RPBE predicts that Ta2AsP (Imm2) (+1% uniaxial strain along [010]) has a density of electronic states g(E) within roughly 0.2 eV on either side of the Fermi level of 0.139 states/eV per atom.

MACE-MPA-0 (machine-learned potential) gives Ti2Nb3N5 (P-6m2) (+0.8% biaxial strain in the (0001) plane) a V/N of 10.6 Å³/atom.

hybrid DFT (HSE06) gives MgZnSiGeO₆ (R3) (+3% (0001) biaxial strain, out-of-plane dimension fixed) a computed smallest valence-to-conduction band gap at the same k-point of 4.684 eV.

DFT (LDA) predicts that SnPtTe₄ (P2/m) has a V/N of 26.9 Å³/atom.

DFT-PBEsol gives MnCdTe₂ (R3m) (FM ordering) a maximum site-projected spin moment of 4.260 Bohr magnetons.

AM05+SOC gives rock-salt LuS ((110)-plane biaxial strain: -2%) (remark: doubtful: the k-mesh, or the interpolation on it, may be too coarse) a density of electronic states g(E) within roughly 0.2 eV on either side of the Fermi level of 0.382 states/eV per atom and an average electron speed at the Fermi level of 9.688 10⁵ m/s.

DFT-PBE predicts that W₄CoNi (R-3m) (P = 9 GPa) has a computed VBM–CBM gap of 0.00 eV.

Experiment gives PbSe (Fm-3m) a longitudinal speed of sound of 3220 m/s (NaCl type), a transverse speed of sound of 1750 m/s (300 K, ultrasonic pulse-echo) and a Debye temperature of 156 K (0 K). DFT-PBEsol predicts that rock-salt PbSe (Fm-3m) has an isotropic aggregate V_P of 3.362 km s⁻¹, a v_t (polycrystal) of 1.907 km s⁻¹ and a Debye temperature (elastic) of 207.1 K.

In the lab, ZnO (P63mc) shows an electron mass of 0.28 m_e (density-of-states). DFT (LDA) gives rock-salt ZnO (Fm-3m) an electron band mass of 0.21 m_e.

GW (G0W0 from PBEsol) gives TiAsCl (P3m1) ((0001)-plane biaxial strain: -0.5%) a computed VBM–CBM gap of 0.64 eV.

PBE+U predicts that HfTi3O8 (Cmmm) (+4.5% biaxial strain in the (010) plane) has a harmonic mean of the directional hole effective masses of 2.216 m_e.

RPBE gives Ba₂LaTaO₆ (C2/m) ((001)-plane biaxial strain: +1%) a harmonic mean of the directional hole effective masses of 1.792 m_e.

DFT-PBEsol predicts that Tl₂SiF₆ (Fm-3m) ((111)-plane biaxial strain: -3%) has a V/N of 16.2 Å³/atom.

GW (G0W0 from PBE) predicts that double perovskite Cs₂AgInF₆ has a computed VBM–CBM gap of 4.72 eV.

MACE-MPA-0+D3(BJ) (machine-learned potential) gives 1T-HfS2 (P-3m1) (+1.5% biaxial strain in the (0001) plane) a lowest zone-center optical phonon frequency (negative if imaginary) of 165.7 cm⁻¹.

DFT-PBE predicts that Zr₄Al₂CN (P-31m) (remark: doubtful: it includes the strain energy of another functional's geometry) has an E_form of -0.93 eV atom⁻¹.

PET-OMAD-S (machine-learned potential) gives PtAgIr3 (R3m) a C44 of 90.03 GPa, a VRH Poisson's ratio of 0.302, an isotropic aggregate V_P of 4.665 km s⁻¹, a v_t (polycrystal) of 2.483 km s⁻¹ and a Debye temperature (elastic) of 337.4 K.

DFT (r2SCAN) predicts that SnGe (P3m1) (+2% biaxial strain in the (0001) plane, other dimensions held) has a strain energy of 8.047 meV/atom and an average in-plane normal stress (+ tensile, − compressive) of 2.287 GPa.

r2SCAN+D3(BJ) gives W₂Mo₂S₃Se₅ (Cm) ((100)-plane biaxial strain: -1%) a maximum first-shell bond length around sulfur of 2.414 Å and a strain perpendicular to the (100) plane of 0.423 %.

PBE+D3(BJ) predicts that Sb₂STe₂ (P3m1) ((0001)-plane biaxial strain: -2.4%) has a lattice parameter a of 4.043 Å, a unit-cell parameter c of 29.48 Å, a crystal density of 6.337 g/cc, an average nearest-neighbor distance ⟨d_NN⟩ of 2.897 Å, a distance from tellurium to the closest atom in its first coordination shell of 2.945 Å and a maximum first-shell bond length around tellurium of 3.144 Å.

DFT-PBE gives Er2MnS4 (P21) an E_form of -1.89 eV atom⁻¹.

PET-OMAD-S (machine-learned potential) predicts that MgCd₅Se₃Te₃ (P3m1) (remark: without LO-TO splitting) has a highest-frequency Γ mode without LO–TO splitting of 271 cm⁻¹.

DFT-PBEsol gives Ga₂NP (P3m1) ((0001)-plane biaxial strain: +3%) a computed VBM–CBM gap of 0.00 eV.

DFT-PBE predicts that In₆GaP₇ (R3m) (remark: doubtful: it includes the strain energy of another functional's geometry) has an E_form of -0.26 eV atom⁻¹.

In the lab, ZnSO4 (Pnma) shows a volume of 11.48 Å³/atom (diffraction). DFT-PBE gives ZnSO₄ (F-43m) a V/N of 20.2 Å³/atom.

DFT-PBEsol gives TaW₂Mo₂ (Cm) a computed VBM–CBM gap of 0.00 eV.

PET-OMAD-S (machine-learned potential) predicts that ZrN (P6₃/mmc) ((0001)-plane biaxial strain: -1.5%) has a strain energy of 8.474 meV/atom and an average in-plane normal stress (+ tensile, − compressive) of -7.909 GPa.

DFT (r2SCAN) gives RuRhAl₂ (P4/mmm) a density of electronic states g(E) within roughly 0.2 eV on either side of the Fermi level of 0.337 states/eV per atom and an average electron speed at the Fermi level of 6.755 10⁵ m/s.

BLYP gives MgVHg₆ (P-6m2) a density of electronic states g(E) within roughly 0.2 eV on either side of the Fermi level of 0.677 states/eV per atom, a spin polarization P close to the Fermi level of 38.70 % and a maximum site-projected spin moment of 2.703 Bohr magnetons.

PET-OMat-S (machine-learned potential) predicts that Ga7P4As3 (R3m) has a G_H of 43.63 GPa, a Young's modulus E in the Hill approximation of 107.6 GPa, a C11 of 131.9 GPa, a C12 of 38.35 GPa, a C13 of 29.88 GPa and a C33 of 143.8 GPa.

MACE-MPA-0 (machine-learned potential) predicts that K₃NbO₈ (I-42m) ((100)-plane biaxial strain: +2.4%) has a strain energy of 3.192 meV/atom and an average in-plane normal stress (+ tensile, − compressive) of 1.271 GPa.

r2SCAN+rVV10 predicts that Ba₂SrCaTi₄O₁₂ (I4/mmm) (+2% (110) biaxial strain, out-of-plane dimension fixed) has a computed smallest valence-to-conduction band gap at the same k-point of 2.140 eV.